First-principles data

NiGe$_{2}$ (Cmce), (001) biaxial strain, ε = +2% by DFT (r2SCAN) => lattice parameter a 11.05 Å, cell length b 5.850 Å, unit-cell parameter c 5.654 Å, mass density 7.413 g/cm^3, mean nearest-neighbor separation 2.496 Å, shortest center-to-vertex distance in the Ge coordination polyhedron 2.493 Å; vs measured: NiGe2 (Cmce): a = 10.83, b = 5.763, c = 5.762 Å (on the paper's own axes)
CdGeO2Br2 (Pmm2) by PBE+D3 => theoretical band-gap energy 0.00 eV
In$_{2}$PSb (R3m), (0001) biaxial strain, ε = +2% by DFT (PBE) => lattice parameter a 4.538 Å, unit-cell parameter c 21.68 Å, mass density 4.926 g/cm^3, mean nearest-neighbor separation 2.677 Å, shortest center-to-vertex distance in the Sb coordination polyhedron 2.822 Å, largest Sb–ligand distance in the first coordination shell 2.869 Å
Ge$_{8}$SSe$_{3}$Te$_{4}$ (Pm) by DFT (LDA) (remark: doubtful: it includes the strain energy of another functional's geometry) => E$_{f}$ -0.09 eV per atom
VO$_{2}$ (Imma), FM by DFT (LDA) (remark: doubtful: it includes the strain energy of another functional's geometry) => E$_{f}$ -2.63 eV per atom; vs measured: V2O4 (P21/c): formation enthalpy = -342 kcal/mol (298 K)
Pb$_{2}$FeNbO$_{6}$ (P4/mmm), keeping the Ba$_{2}$FeNbO$_{6}$ lattice by DFT (r2SCAN) => D(E) averaged from about 0.2 eV below to about 0.2 eV above E$_{F}$ 0.102 states/eV per atom, spin polarization P close to the Fermi level -59.28 %, maximum local spin moment 4.072 μB; vs measured: unstrained PbFe0.5Nb0.5O3 (alloy, rhombohedral perovskite, R3): ordered moment = 2.55 μB (polycrystal, for Fe, 4.2 K, neutron diffraction)
Nb$_{3}$MoCo$_{12}$ (P4/mmm) by DFT (PBE) => E$_{f}$ -0.14 eV per atom
Hf$_{3}$N$_{4}$ (I$\bar{4}$3d) by DFT (PBEsol) (remark: without LO-TO splitting) => ω$_{max}$(Γ) 786 cm⁻¹
Al$_{2}$PbSnO$_{6}$ (P4/mmm) by DFT (r2SCAN) => D(E) averaged from about 0.2 eV below to about 0.2 eV above E$_{F}$ 0.321 states/eV per atom
monoclinic NaN$_{3}$ by PBEsol+D3(BJ) => m$_{e}$* 1.08 mₑ
PdAu$_{3}$ (C2/m) by DFT (PBE) => lattice parameter a 9.565 Å, cell length b 2.966 Å, unit-cell parameter c 9.907 Å, mass density 16.80 g/cm^3, mean nearest-neighbor separation 2.863 Å, β angle of the conventional unit cell 101.1 °
WMoSe4, sheet by DFT (r2SCAN) => EA 3.86 eV